When Ba2CdSeO6 (space group No. 225) is calculated with MS2, the calculated energy gap is 0.26 eV. When Hf2GePtS8 (space group No. 12) is calculated with DFT (r2SCAN), the formation energy per atom is -1.03 eV/atom. When Cs2FeCdC6N6 (space group Fm-3m) (at 8 GPa) is calculated with PBEsol+DMFT, the max. long-lived d moment (PM state) is 0.031 μB and the largest unscreened (instantaneous) d-shell local moment is 1.431 μB. When NbWRu6Si4 (space group No. 139) is calculated with DFT (PBEsol), the cell parameter a is 4.078 angstrom, the unit-cell parameter c is 18.98 angstrom, the calculated density is 10.48 g/cc, the mean NN distance is 2.521 angstrom, the minimum distance from W to its nearest neighbors is 2.762 angstrom and the largest W–ligand distance in the first coordination shell is 3.251 angstrom. We ran BLYP on InAl2NAs2 (space group No. 8) and found that its calculated energy gap is 0.00 eV. We ran DFT (r2SCAN) on Ti2AuAg3 (space group No. 99) (cell parameters taken from Sc2AuAg3) and found that its average DOS within approximately ±0.2 eV of the Fermi level is 0.575 states/eV per atom, its spin polarisation in the vicinity of the Fermi level is 37.08 % and its largest atomic spin magnetic moment is 0.723 μB. When VCr (space group No. 221) (cell parameters taken from VMo) is calculated with DFT (PBEsol), the average DOS within approximately ±0.2 eV of the Fermi level is 1.224 states/eV per atom, the mean carrier speed at the Fermi energy is 3.804 10⁵ m/s, the largest atomic spin magnetic moment is 0.001 μB and the spin polarisation in the vicinity of the Fermi level is -18.43 %. When Ca4CuZn (space group No. 123) (cell parameters taken from Ca4AuZn) is calculated with DFT (LDA), the average DOS within approximately ±0.2 eV of the Fermi level is 0.942 states/eV per atom. We ran r²SCAN+rVV10+SOC on ZnRhIn2 (space group P4/mmm) and found that its average DOS within approximately ±0.2 eV of the Fermi level is 0.320 states/eV per atom and its mean carrier speed at the Fermi energy is 7.325 10⁵ m/s. We ran DFT (PBEsol) on PtTiCuAl (space group No. 131) and found that its lowest optical-branch frequency at the BZ center (negative for an imaginary mode) is -35.08 cm-1. When scandium orthotantalate (space group No. 14) is calculated with DFT (PBEsol) (remark: without LO-TO splitting), the top zone-centre optical mode is 853 cm-1. We ran OFR2 on ordered Hf0.25Zr0.75C (space group No. 221) and found that its calculated energy gap is 0.00 eV. We ran DFT (r2SCAN) on ScIrSi3 (space group I4mm) and found that its lowest optical-branch frequency at the BZ center (negative for an imaginary mode) is 92.20 cm-1. When LaCoH6 (space group No. 166) is calculated with DFT (LDA), the lowest optical-branch frequency at the BZ center (negative for an imaginary mode) is 107.0 cm-1, the relative permittivity εr (electronic contribution, averaged over directions) is 8.755, the orientationally averaged refractive index in the long-wavelength limit is 2.959 and the ne − no is 0.050. When Cs2Pd3Se4 (space group No. 69) is calculated with r²SCAN50, the calculated lowest direct band-gap energy E_dir is 4.653 eV. When V3Pd (space group No. 65) is calculated with hybrid DFT (HSE06), the calculated energy gap is 0.00 eV. Experiment gives V3Pd (A15, Pm-3n) a band gap of 0 eV (a metal, no gap). When Li2InBiCl6 (space group No. 148) is calculated with DFT (r2SCAN) (remark: without LO-TO splitting), the top zone-centre optical mode is 274 cm-1. When CaScAg2Pb2 (space group No. 164) is calculated with r²SCAN+rVV10, the formation energy per atom is -0.38 eV/atom. We ran DFT (PBEsol) on Ag2HfWO6 (space group No. 148) (cell parameters taken from Na2HfWO6) (remark: without LO-TO splitting) and found that its top zone-centre optical mode is 889 cm-1. When rock-salt ScSe (space group Fm-3m) (+2% biaxial strain in the (001) plane, other dimensions held) is calculated with DFT (r2SCAN), the lowest optical-branch frequency at the BZ center (negative for an imaginary mode) is 207.2 cm-1. We ran rev-vdW-DF2 on double perovskite NaLa2TaO6 (ε_[100] = +3%, uniaxial) and found that its calculated lowest direct band-gap energy E_dir is 4.369 eV. We ran DFT (PBEsol) on RbLiZnO2 (space group No. 156) and found that its K0 is 73 GPa. We ran hybrid DFT (HSE06) on Ru2RhNiAl4 (space group Pmm2) and found that its Debye temperature from elastic constants is 577.2 K. We ran DFT (PBEsol) on AlB2-type TaB2 (space group P6/mmm) (+1.2% biaxial strain in the (10-10) plane) and found that its average DOS within approximately ±0.2 eV of the Fermi level is 0.350 states/eV per atom, its mean carrier speed at the Fermi energy is 8.552 10⁵ m/s, its strain energy Es is 5.248 meV/atom and its mean biaxial stress (tension positive) is 7.738 GPa. We ran PET-MAD-S 1.6 (machine-learned potential) on dilithium hexafluorozirconate (space group No. 162) and found that its formation energy per atom is -3.71 eV/atom. We ran DFT (PBEsol) on YSF (space group Pnma) and found that its cell volume per atom is 18.7 A^3/atom. Experimentally, YSF (P63/mmc) has a volume of 19.88 Å³/atom (diffraction). When CsAgCdO2 (space group C2/m) is calculated with DFT (PBEsol), the cell volume per atom is 20.1 A^3/atom. We ran DFT (PBEsol) on Be2Zn2SeS3 (space group C2) and found that its direction-averaged hole mass mh (harmonic mean) is 0.413 m_0, its modulus of rigidity (Hill average) is 45.66 GPa, its E_VRH is 115.8 GPa, its ν_VRH is 0.268 and its isotropic aggregate VP is 6.066 km s⁻¹. We ran HSEsol on Al6TeO12 (space group R-3) and found that its calculated energy gap is 5.83 eV. When CaSnSe2 (space group No. 166) is calculated with DFT (PBEsol), the cell volume per atom is 26.3 A^3/atom. We ran GFN1-xTB (tight binding) on gallium monophosphide (space group No. 136) and found that its cell volume per atom is 23.7 A^3/atom. When GaP (F-43m) is measured, the volume is 20.24 Å³/atom (diffraction). When IrCu2Ga (space group No. 123) is calculated with MACE-MPA-0 (machine-learned potential), the elastic tensor component C44 is 86.91 GPa, the ν_VRH is 0.359, the isotropic aggregate VP is 4.620 km s⁻¹, the S-wave velocity of the polycrystalline material is 2.167 km s⁻¹ and the Debye temperature from elastic constants is 307.3 K.